First-principles data

| compound | symmetry | case | experiment | functional | result |
|---|---|---|---|---|---|
| InGaAlP3 | Cm | at 4 GPa | - | RPBE+D3 | mh* (harmonic average over directions) 0.287 m_e |
| rhombohedral Hf₂Ti₂CN₃ | R3̄m | +4.5% uniaxial strain along [0001], other dimensions held | - | PBE | nearest-neighbor distance averaged over all atoms 2.235 Å; minimum distance from Ti to its nearest neighbors 2.182 Å; maximum first-shell bond length around titanium 2.243 Å |
| orthorhombic Ba₂SrZr₃O₉ | Pmm2 | - | - | PBE | volume per atom 15.0 Å³/atom |
| orthorhombic VNiP | Pnma | - | - | PBE | formation energy from the elements -0.77 eV atom⁻¹ |
| rhombohedral Co₄NiSi₁₀ | R3̄m | +0.8% biaxial strain in the (10-10) plane | - | PBEsol | average DOS within approximately ±0.4 eV of the Fermi level 0.275 states/eV per atom |
| trigonal YScAlN₃ | P3m1 | - | - | LDA | volume per atom 11.0 Å³/atom |
| zinc-blende AlAs | - | +4.5% shear strain between [110] and [001] | - | PBEsol | strain energy per atom 7.446 meV/atom; tangential stress 2.310 GPa |
| rhombohedral InTe | R3m | - | InTe (tetragonal TlSe-type, I4/mcm): band gap 0.4 eV (77 K, scanning tunnelling spectroscopy) | r²SCAN+rVV10 | theoretical band gap 0.72 eV |
| BaFe2TiO6 | R3 | +2% uniaxial strain along [0001], other dimensions held | - | PET-OMat-S (machine-learned potential) | strain energy per atom 3.104 meV/atom; σ_uniaxial (tensile > 0) 3.877 GPa |
| tetragonal NiInSi | I4mm | - | - | PBEsol | formation energy from the elements -0.03 eV atom⁻¹ |
| tetragonal Ba₃Y₂S₆ | I4/mmm | +3.38% shear strain between [100] and [001] | - | PBEsol | nearest-neighbor distance averaged over all atoms 2.708 Å; minimum distance from S to its nearest neighbors 2.509 Å; maximum first-shell bond length around sulfur 2.620 Å |
| TaCo3 | R-3m | +2.4% biaxial strain in the (0001) plane, other dimensions held | - | PET-OMAD-S (machine-learned potential) | strain energy per atom 22.19 meV/atom; mean in-plane stress (negative in compression) 12.20 GPa |
| AlSb | Cmcm | +3% uniaxial strain along [010] | - | PBE | lowest q = 0 optical phonon frequency ν_opt (minus sign if imaginary) 66.89 cm-1 |
| tetragonal Fe₅Co₂MnNi₂ | P4/mmm | - | - | PBEsol | total magnetic moment per atom 1.88 μ_B/atom |
| hexagonal Cs₃AgO | P6₃/mmc | -2% biaxial strain in the (10-10) plane | - | MACE-MPA-0+D3(BJ) (machine-learned potential) | strain energy per atom 2.841 meV/atom; mean in-plane stress (negative in compression) -0.611 GPa |
| rhombohedral ZnSnN₂ | R3̄m | on the lattice of ZnGeN2 | - | PBEsol | incompressibility 368 GPa |